Formula	Symmetry	Functional	Polycrystalline longitudinal sound velocity [km/s]	Aggregate shear-wave velocity VS [km/s]	θD from the mean sound velocity [K]	experimental value
InAlGaP3	Cc	GFN1-xTB (tight binding)	5.671	3.061	357.3	-
cubic barium disilicide	-	PET-OMAD-S (machine-learned potential)	4.700	2.774	313.8	BaSi2 (Pnma): longitudinal speed of sound 4.1 km/s (measured sound velocity), Debye temperature 260 K
RbK2P	Fm-3m, No. 225	MACE-MPA-0+D3(BJ) (machine-learned potential)	4.171	2.192	235.6	-
LiZrRhGe	F-43m	PET-OMAD-S (machine-learned potential)	5.296	2.700	366.5	-
AgBSeS	Cc	PBEsol	3.220	1.808	219.0	-
CoGaSn	F-43m, No. 216	SevenNet-l3i5 (machine-learned potential)	4.088	1.750	226.2	-
BeInAlTe3Se	P1, No. 1	r2SCAN	3.700	2.122	227.4	-
Ca4ZnCdAs4	Cm	PBEsol	4.456	2.586	296.9	-
AlB3P2As2	Cmm2	PBEsol	8.016	4.887	656.1	-
Sr6Ir3ZnCd2	Cm	PBEsol	2.465	1.184	123.1	-
NaLi3Be2S4	Cm	PBEsol	5.409	2.331	315.0	-
Sr3ZnO	Pm-3m, No. 221	SevenNet-0 (machine-learned potential)	4.020	2.156	236.8	-
ZrTiCu	Imma	PBEsol	5.089	2.422	318.0	-
Lu2MnCo2	Immm, No. 71	PBEsol	3.906	1.956	258.9	-
HfCuZn	Immm, No. 71	PBEsol	4.195	2.140	288.1	-
HfTa3Pd2Sb6	Fmm2, No. 42	PBEsol	4.259	2.147	262.8	-